Computed values

We ran LDA on indium(I) selenide in Fmm2 (at a pressure of 1.5 GPa) and found that its cell volume per atom is 24.7 Å3/atom.

When scandium oxide in Pbca is calculated with rigid-ion Morse (force field), the cell volume per atom is 11.6 Å3/atom. In the lab, Sc2O3 (Ia-3) shows a volume of 11.96 Å³/atom (diffraction).

We ran r2SCAN on Sc$_2$CoGa$_2$ in Amm2 and found that its cell volume per atom is 17.0 Å3/atom.

We ran PBEsol on TlC$_4$O$_2$F$_2$ in P$\bar{1}$ (-1.5% uniaxial strain parallel to [010]) and found that its cell volume per atom is 13.7 Å3/atom. As measured, unstrained TlC4O2F2 (P-1) has a volume of 13.59 Å³/atom (293 K, diffraction).

We ran PET-MAD-S 1.6 (machine-learned potential) on Ca$_2$AlGaN$_2$ in Ima2 and found that its cell volume per atom is 15.9 Å3/atom.

We ran r2SCAN on MnCoAl$_4$O$_8$ in F$\bar{4}$3m (remark: not the ground state) and found that its cell volume per atom is 9.6 Å3/atom.

When Li$_2$C$_2$N$_2$SeS in P1 (ordered P1 structure with 56% unlike-atom pairs) is calculated with r2SCAN, the cell volume per atom is 21.8 Å3/atom.

When AgNiO2 in C2/c is calculated with CHGNet 0.3.0 (machine-learned potential), the cell volume per atom is 12.0 Å3/atom. In experiments on AgNiO2 (R-3m), the volume is 11.45 Å³/atom (diffraction).

We ran rev-vdW-DF2 on SiSeS in Pbcm (Pbcm order with 67% unlike pairs) and found that its cell volume per atom is 26.0 Å3/atom.

We ran vdW-DF on Sn$_3$SiO$_8$ in I$\bar{4}$2m and found that its cell volume per atom is 11.6 Å3/atom.

When La$_4$Zn$_3$ in R$\bar{3}$ is calculated with PET-OMAD-S (machine-learned potential), the cell volume per atom is 25.4 Å3/atom.

When NaScPb$_2$O$_6$ in R3 is calculated with HSE06, the cell volume per atom is 13.2 Å3/atom.

We ran PET-OMAD-S (machine-learned potential) on Y$_4$SnGeSe$_2$ in P2/m and found that its cell volume per atom is 25.1 Å3/atom.

We ran PET-OMat-S (machine-learned potential) on Pu$_2$Pt$_2$Pb in P4/mbm and found that its cell volume per atom is 23.2 Å3/atom.

We ran PBEsol on TiCo$_2$ in I4$_1$/amd and found that its cell volume per atom is 11.5 Å3/atom. Experiment gives TiCo2 (Fd-3m) a volume of 12.55 Å³/atom (diffraction).

We ran HSE06 on orthorhombic perovskite SRO and found that its cell volume per atom is 12.0 Å3/atom. Experiment gives it a volume of 12.08 Å³/atom (diffraction).